Calculated properties

| Compound | Space group | Case | Functional | Remark | top zone-centre optical mode [cm^-1] | measured |
|---|---|---|---|---|---|---|
| SbO2At | Cmcm | ε_biax = +1% in the (001) plane | rVV10 | without LO-TO splitting | 614 | - |
| CaMgIn | P4/nmm | external pressure of 2 GPa | PET-OMat-S (machine-learned potential) | without LO-TO splitting | 242 | - |
| monoclinic HfO2 | P21/c | external pressure of 2 GPa | r²SCAN | without LO-TO splitting | 788 | HfO2 (P21/c) at ambient pressure: highest zone-centre phonon = 773 cm⁻¹ (Raman scattering) |
| InAlAsSb | Pmm2 | [010] axis strained by +2.4%, remaining dimensions unchanged | PBEsol | without LO-TO splitting | 321 | - |